Computed values

HgTe4 (space group P3_121, No. 152) by r²SCAN+rVV10 → mass density 7.23 g/cc, energy above the convex hull of competing phases 8 meV per atom, cohesive energy per atom 2.21 eV/atom
KB2C4N (space group P1, No. 1) by r²SCAN+rVV10 → formation energy per atom -0.44 eV/atom
Pt3Ti2Sc3 (space group P6_3/mcm, No. 193) by a learned potential, on a structure that the potential relaxed and DFT didn't → MLIP-relaxed volume (no DFT relaxation) 17.77 Å³ per atom, energy of formation ΔEf from a machine-learned interatomic potential at the geometry optimized with that potential rather than DFT -0.975 eV/atom, energy relative to competing phases from a machine-learning potential, on a geometry optimized with the potential but not with DFT 11 meV per atom
(10-10)-oriented ReN2H surface (space group P6_3mc, No. 186) by r²SCAN+rVV10 → E_surf 2.63 J/m²
Ta6BCN (space group P312) by r2SCAN → elastic shear modulus 138 GPa, Young's modulus 352 GPa
In2Ta3C2 (space group P-3m1, No. 164), compare: mixture by PBEsol against the same mixture relaxed again → formation energy with respect to competing phases (PBEsol) 32 meV per atom
AgLaTe2 (space group P-42_1m, No. 113) by r²SCAN+rVV10 → mass density 6.28 g/cc, energy above the convex hull of competing phases 83 meV per atom, cohesive energy per atom 4.23 eV/atom
CdCl2 (space group P4_2/mnm, No. 136) by r²SCAN+rVV10 → CB to CB+1 separation ΔE at the CBM k-point 3.19 eV, minimum energy spacing between the highest and second-highest valence bands near the band edge 0.00 eV, hole effective mass in the lightest direction 1.20 mₑ, mh* along the heaviest direction 2.84 mₑ, energy separation between the VBM and the opposite-spin valence band edge 0.00 eV, splitting between the top two valence bands at the VBM 0.25 eV
ZrGe2 (space group Fddd) by r2SCAN → V/N 18.1 Å³ per atom [experiment: ZrGe2 (Cmcm): volume 17.78 Å³/atom (diffraction)]
YFe2O5 (space group Pbam) by r²SCANh → V/N 10.8 Å³ per atom
SnHf2PbSe2S4 (space group P2_1/c, No. 14) by a learned potential, on slabs that it relaxed and DFT didn't → Wulff-averaged surface energy from slabs optimized by a machine learning interatomic potential without DFT relaxation 0.35 J/m², area fraction of the dominant facet family in the Wulff shape (MLIP-relaxed slabs, no DFT relaxation) 37 %, flatness of the equilibrium crystal shape from slabs relaxed with a machine-learning potential rather than DFT 1.28, elongation of the Wulff construction from slabs optimized with a machine learning interatomic potential but not with DFT 2.11, sphericity of the equilibrium crystal shape from slabs relaxed with a machine-learning potential rather than DFT 0.82
Bi2Cu2Se5 (space group P3m1), no spin by r²SCAN+rVV10 → formation energy per atom -0.27 eV/atom
Li2ZnMo2O8 (space group P1) by r²SCAN+U → bulk modulus B0 26 GPa
ThTe (space group I4_1md, No. 109) by r²SCAN+rVV10 → formation energy per atom -1.21 eV/atom
VLiSi2N4 (space group P6_3/mmc, No. 194) by r²SCAN+rVV10 → net spin moment 0.00 μB/atom
AlGaMo (space group P3_212, No. 153) by r²SCAN+rVV10 → calculated VBM–CBM gap 0.00 eV
GaIr4B3 (space group Pmmm, No. 47) by r2SCAN → V/N 12.0 Å³ per atom
Mo12Zr6O47Se (space group Cm, No. 8) by r²SCAN+rVV10 → V/N 15.7 Å³ per atom
(1 1 2)-oriented AlGaZrGe surface (space group I-4m2, No. 119) by r2SCAN → E_surf 0.86 J/m²
Ba3PdV4P8O32 (space group C2, No. 5) by r²SCAN+U → formation energy per atom -2.61 eV/atom
CdAg2O4 (space group I4_1/amd, No. 141) by r2SCAN → V/N 14.4 Å³ per atom
ZnCo2Mo (space group Fm-3m, No. 225) by r2SCAN → net spin moment 0.50 μB/atom
(0 0 1)-oriented Zn2Ba4O surface (space group P4/nmm, No. 129) by r2SCAN → adsorption energy of intact NH3 (r²SCAN) -0.54 eV
HgSi7P16O56 (space group P-3, No. 147) by r2SCAN (remark: the magnetic order is undecided) → net spin moment 0.03 μB/atom
Pb4LaTe5 (space group I4/mmm) by r2SCAN → net spin moment 0.00 μB/atom
PtPdCd2Sm4O12 (space group P-1, No. 2) by r2SCAN → V/N 12.9 Å³ per atom
(2 0 1)-oriented MgZnAlO5B surface (space group Pbam, No. 55) by r2SCAN → valence band maximum below the vacuum level 5.67 eV
ordered W0.5Mo0.5Se1.5S0.5 (space group P-6m2, No. 187) by HSE06 → V/N 22.4 Å³ per atom
V2CuF12 (space group P-1, No. 2) by r²SCAN+U+rVV10 → formation energy per atom -2.60 eV/atom
Mg6GdSr5O11N (space group P-1, No. 2) by r2SCAN → bulk modulus B0 112 GPa
Na4Ge2Se (space group Fd-3m, No. 227) by r2SCAN → net spin moment 0.00 μB/atom
(10-10)-oriented ZrY2N3 surface (space group P6_3/mmc, No. 194) by r2SCAN → E_surf 1.53 J/m²